DFT results

fcc Ca [Fm-3m]
functional: r²SCAN
DOS within ~0.2 eV of E<sub>F</sub>: 1.172 states/eV per atom
average Fermi velocity: 4.312 10⁵ m/s

diamond-cubic Ge
functional: r²SCAN
average volume per atom: 23 Å3/atom
experiment: volume 22.64 Å³/atom (298 K, diffraction)

Zr2Ta3 [R-3m], (0001) surface, 14.6 Å film
functional: PBE
E<sub>vac</sub> − E<sub>F</sub>: 3.1 eV

TiWRh<sub>2</sub> [P4/mmm]
functional: PBE
DOS within ~0.4 eV of E<sub>F</sub>: 0.871 states/eV per atom